Q: What does DFT (PBEsol) give for V5S8 (C2/m)?
A: The cell parameter a is 11.11 Å, the length of lattice vector b is 6.515 Å and the cell parameter along the c axis is 7.739 Å.
In the lab, it shows b = 6.65 Å (powder X-ray diffraction, on the paper's own axes).

Q: What does HISS give for the (100) surface plane of Rb2NaMnF6 (I4/mmm) (film thickness 8.8 Å)?
A: The largest atomic spin magnetic moment is 3.482 μ_B.

Task: estimate the HSE06 hybrid DFT result for the (11-20) surface plane of CsPbBiCl6 (P312) (film thickness 14.6 Å).
Answer: calculated E_gap 4.55 eV

Q: What does HSE06 hybrid DFT give for the (100) surface plane of TaRuCu2 (I4/mmm) (film thickness 7.3 Å)?
A: The DOS within ~0.2 eV of EF is 0.433 states/eV per atom.

Q: What does HISS give for Cu at the Ge position in orthorhombic perovskite ZnGeO3 (site fraction 1/8)?
A: The calculated maximum gap around the Fermi energy is 2.855 eV, the calculated HOMO-LUMO gap is 1.776 eV, the total spin magnetic moment of the cell is 1 μ_B and the largest atomic spin magnetic moment is 0.547 μ_B.

Task: estimate the DFT (PBEsol) result for a neutral Nb antisite on the W site in NbWMn4 (F-43m) (supercell size: 24 atoms).
Answer: DOS within ~0.4 eV of EF 1.413 states/eV per atom, degree of spin polarisation around EF 0.18 %, total spin magnetic moment of the cell 1.435 μ_B and largest atomic spin magnetic moment 0.108 μ_B

Q: What does HSE12 give for the (100) surface plane of Pt6Ni5Al (C2/m) (film thickness 6.5 Å)?
A: The total magnetic moment per atom is 0.69 μB per atom.

Task: estimate the r2SCAN meta-GGA result for P substituting for O (5-fold site) in orthorhombic LaScO3 (Pnma) (8.33% P).
Answer: total spin magnetic moment of the cell 1 μ_B and largest atomic spin magnetic moment 0.466 μ_B

Task: estimate the DFT-LDA result for a neutral Te vacancy in Pd2NiTe6 (P-31m) (supercell size: 27 atoms).
Answer: DOS within ~0.4 eV of EF 0.540 states/eV per atom

Q: What does r2SCAN meta-GGA give for the (10-10) surface plane of Y3CuAl5 (P-62m) (film thickness 12.0 Å) (remark: doubtful)?
A: The DOS within ~0.2 eV of EF is 0.444 states/eV per atom.

Task: estimate the r2SCAN+D3(BJ) result for Cl substituting for F in K3H2F (I4/mmm) (1 in 9).
Answer: calculated maximum gap around the Fermi energy 4.418 eV and calculated HOMO-LUMO gap 4.418 eV

Q: What does r2SCAN meta-GGA give for a neutral Te vacancy (next to 3 Bi and 3 Sb) in a sheet of BiSbTe3 (supercell size: 20 atoms) (remark: doubtful)?
A: The electron affinity χ is 4.41 eV.

Task: estimate the PET-OMat-S (machine-learned potential) result for the (001) surface plane of V3Cu2 (I4/mmm) (film thickness 20.6 Å).
Answer: surface energy γ 1.93 J/m^2

Q: What does r2SCAN meta-GGA give for the (110) surface of Ti2MoMn3 (P4/mmm) (8.3 Å film) (remark: doubtful)?
A: The total magnetic moment per atom is 0.71 μB per atom.

Task: estimate the r2SCAN meta-GGA result for SrAuZn (Pnma).
Answer: enthalpy of formation -0.61 eV atom⁻¹

Task: estimate the r2SCAN meta-GGA result for Br at the Te position (site 5 of 5) in Zn7Se2Te5 (Cm) (site fraction 1/15).
Answer: substitution energy E_sub 1.10 eV